First-principles data

crystal & space group & system & measured & method & remark & computed band gap [eV] \\
\hline
TaOCl2 & C2/m & - & - & HSE06+D3 & - & 1.82 \\
RbBiS2 & R-3m & - & band gap = 1.36 eV (300 K, thermal gap) & DD-r2SCANH with spin-orbit coupling & - & 1.79 \\
2H-cadmium diiodide & #164 & - & band gap = 3.48 eV (an indirect gap, at 77 K, by optical absorption, on a single crystal) & HSE06 & - & 3.28 \\
Mg(BH4)2 & P42nm & - & - & HSE06 & - & 6.70 \\
tetragonal Ta4Ir5Sb5 & #82 & spin-restricted & - & HSE06 & - & 1.57 \\
rhombohedral BeCN2 & #160 & - & - & HSE06 & - & 2.69 \\
cubic Ta2TcOs & #225 & - & - & r2SCAN & - & 0.00 \\
hexagonal RbP4O6Br & #191 & - & - & HSE06 & - & 4.05 \\
ScTeI & F-43m & - & - & r2SCAN+D4 & - & 1.28 \\
vacancy-ordered double perovskite Rb2HfCl6 & Fm-3m & start: r²SCAN & - & GW (G0W0@r2SCAN) & - & 7.07 \\
tetragonal Cd6Nb6O19Se2 & #122 & - & - & HSE06 & - & 3.78 \\
cubic TbNbRu2 & #225 & - & - & HSE06 & 4f levels left out & 0.00 \\
LiAgSn2Te3 & R3m & - & - & HSE06 & - & 0.84 \\
hexagonal Mn2SeS & #187 & - & - & HSE06 & - & 2.12 \\
NiGeSi2 & P-3m1 & - & - & r2SCAN+rVV10 & - & 0.00 \\
cubic ZrRhSb & #216 & - & - & HSE06 & - & 1.54 \\
hexagonal KSnSb & #186 & - & band gap = 0.54 eV (powder, diffuse reflectance) & HSE06 & - & 0.78 \\
monoclinic CaMnZnP2 & #10 & - & - & HSE06 & - & 1.56 \\
tetragonal LiIn4F5 & #87 & - & - & HSE06 & - & 1.24 \\
Cs3SbSe4 & P21/m & - & - & r2SCAN+rVV10 & - & 1.69 \\
orthorhombic Sr2WO5 & #33 & - & band gap = 4.0 eV (powder, UV-vis diffuse reflectance) & HSE06 & - & 4.49 \\
AsSCl & P21/c & - & - & HSE06 & - & 2.48 \\
Li4UO5 & I4/m & - & - & HSE06 & - & 4.14 \\
rhombohedral ZnSnF6 (zinc hexafluorostannate) & #148 & - & - & r2SCAN & - & 4.65 \\
trigonal CsInMo2O8 & #147 & - & - & HSE06 & - & 5.60 \\
CsYZnSe3 & Cmcm & - & band gap = 2.29 eV (orthorhombic, single crystal, (001) face) & an optimally tuned hybrid with spin-orbit coupling & - & 3.71 \\
trigonal NaSnS & #164 & - & - & HSE06 & - & 0.09 \\
rhombohedral NaTeO3 & #146 & - & - & r2SCAN & - & 1.05 \\
demicheleite-(Cl) (BiSCl) & Pnma & - & band gap = 1.9 eV (powder) & HSE06 & - & 2.55 \\
tetragonal CuScOS & #129 & - & - & HSE06 & - & 2.66 \\
HfSnO4 & P21212 & - & - & HSE06 & - & 4.91 \\
tetragonal CsPb2Nb3O10 & #123 & - & - & HSE06 & - & 2.53 \\